- Pb2Sn2TeS2Se (Cm): PET-OMAD-S (machine-learned potential) volume 27.2 Å³ per atom
- BaSrZnSb2 (Cmc2_1): PET-OMat-S (machine-learned potential) volume 34.8 Å³ per atom
- SrRhZn (P-6m2): MS2 volume 23.0 Å³ per atom
- InMg5 (P4/mmm): optB88-vdW volume 23.0 Å³ per atom
- BaTiS3 (R-3c): DFT (PBEsol) volume 21.5 Å³ per atom [measured: BaTiS3 (P63/mmc): volume 22.92 Å³/atom (diffraction)]
- ReFeB2 (Amm2): HSE06 hybrid DFT (remark: doubtful) volume 9.3 Å³ per atom
- V3Pd6Zn2Cd (Cmmm): HSEsol volume 14.0 Å³ per atom
- NiAs-type BaO (P63/mmc), -3% biaxial strain in the (11-20) plane: r2SCAN meta-GGA volume 19.9 Å³ per atom
- Al4GaNAs4 (I-4): r2SCAN meta-GGA volume 19.6 Å³ per atom
- Sc3As2S (P-3m1), +2.4% (0001) biaxial strain: HSE06 hybrid DFT volume 20.1 Å³ per atom
- M'-YTaO4, -2% (100) biaxial strain: CHGNet 0.3.0 (machine-learned potential) volume 12.4 Å³ per atom [measured: unstrained YTaO4 (P2/c): volume 12.25 Å³/atom (diffraction)]
- MgTaRh2 (Fm-3m): rSCAN volume 15.2 Å³ per atom
- MgHgS2 (R-3m): PBEsol+D3(BJ) volume 22.9 Å³ per atom
- RbKN2F (C2/m): HSE06 hybrid DFT volume 20.6 Å³ per atom
- Al2BiSbTe4 (P2/m), pressure: 1 GPa: TM volume 26.2 Å³ per atom
- InGa7Se6S2 (P3m1), +2% strain applied along the [11-20] axis: r2SCAN+D3(BJ)-ATM volume 24.8 Å³ per atom
- Sr3YO (Pm-3m): SevenNet-l3i5 (machine-learned potential) volume 31.9 Å³ per atom
- Ta6NiPt3 (Amm2), +1.5% (100) biaxial strain: EAM (force field) volume 17.0 Å³ per atom
- Rh3P3I5Br (P31m): HSE06+D3(BJ) volume 23.8 Å³ per atom
- Au2Al (P6_3/mmc): DFT-LDA volume 16.9 Å³ per atom
- CsAlSe3 (Cc): HSE06 hybrid DFT volume 35.0 Å³ per atom
- YZn2AlGa (F222): HSE12 volume 18.3 Å³ per atom
- Sr2OIBr (Ima2), +0.75% biaxial strain in the (100) plane: vdW-DF-cx volume 29.6 Å³ per atom
- MgBePH (P3m1): r2SCAN meta-GGA volume 12.1 Å³ per atom
- ScZr2Al (I4/mmm): r2SCAN meta-GGA volume 21.1 Å³ per atom
- BaPbW2O8 (I-4m2): HSE06 hybrid DFT volume 18.5 Å³ per atom
- Ni2Te (P63/mmc): MACE-MPA-0 (machine-learned potential) volume 15.5 Å³ per atom
- Y2Si2S7 (C2/m): BEEF-vdW volume 24.8 Å³ per atom
- Y2Ru2GeSi (P4mm), pressure: 4 GPa: HSE06 hybrid DFT volume 18.8 Å³ per atom
- K2Ba2BiSb (P-4m2): r2SCAN meta-GGA volume 47.8 Å³ per atom
- AlSbO4 (Cmcm): r2SCAN meta-GGA volume 11.5 Å³ per atom
- Ti4RuIrSi4 (C2/m): r2SCAN meta-GGA volume 14.7 Å³ per atom